DFT results

Al3BAs4 (R3m), (11-20) surface, 5.8 Å film by DFT (LDA) => ionization energy 4.9 eV
SrEuAsI (R3m), (11-20) face, thickness t = 4.5 Å by DFT-PBEsol => EA 2.3 eV
Sn3SeTe2 (P-3m1), (10-10) face, thickness t = 7.6 Å by DFT (r2SCAN) => EA 4.4 eV
ordered MgCl1.5Br0.5 (P-6m2), (11-20) face, thickness t = 8.6 Å by DFT-PBEsol => ionization energy 6.7 eV
ordered W0.5Mo0.5Se2 (Pmma), two-dimensional structure, 4L by GLLB-SC => calculated direct band gap 1.601 eV; vs experiment: bulk W0.5Mo0.5Se2 (alloy, P63/mmc): smallest direct gap = 1.6 eV (80 K, reflectance)
AlGa2InO6 (R3), Al_Ga[0] (site 1 of 2), supercell size: 40 atoms, reference: pure elements by PET-OMat-S (machine-learned potential) => formation energy E_f -2.8 eV
Mo3ZrTe8 (Pm) by rVV10 => average distance between Mo and its 8 nearest neighbours 2.867 angstrom
C16 FeZr2, Mn_Fe, site fraction 1/8 by DFT (r2SCAN) => electronic density of states near the Fermi level (within about 0.4 eV) 1.011 states/eV per atom
Cu2ZnO3 (Pmmn) by DFT (r2SCAN) (remark: doubtful: it includes the strain energy of another functional's geometry) => E_form -1.0 eV per atom
L10 FePt (P4/mmm), (110) face, thickness t = 9.5 Å by DFT-PBEsol => electronic density of states near the Fermi level (within about 0.2 eV) 0.890 states/eV per atom, near-EF spin polarization -48.45 %, maximum local spin moment 3.073 μB
WNbSi4 (P-1) by DFT-PBEsol => θD^el 633.9 K
FeB-type TiSi (Pnma), (100) surface, 6.5 Å film by r2SCAN+rVV10 => surface energy per unit area 2.7 J/m^2
Al3GaMg2O8 (R-3m) by SevenNet-0 (machine-learned potential) => atomic volume 10 Å^3/atom
ordered Sn0.75Si0.25O2 (Cmmm), Va_O[0] (next to 3 Sn), supercell size: 24 atoms, reference: pure elements by DFT-PBEsol => formation energy E_f 4.1 eV
WS2 (P63/mmc), two-dimensional structure, number of layers: 1 by PBE+D3(BJ) => cleavage energy Ecl 0.6 J/m^2
cuprite Cu2O, O_i[0], periodic cell with 24 atoms by PBEsol+D3(BJ) (remark: doubtful: the moment doesn't fit the electron count, so bands are partly filled on this k-mesh) => net μ_spin per cell 1.748 μB, maximum local spin moment 0.335 μB